DFT results

SrCu2Se6 (Pnnm)
functional: r2SCAN+rVV10
V/N: 23 Å^3/atom

hexagonal beryllium nitride
functional: r2SCAN+rVV10
V/N: 7 Å^3/atom
measured: Be3N2 (Ia-3): volume 6.75 Å³/atom (diffraction)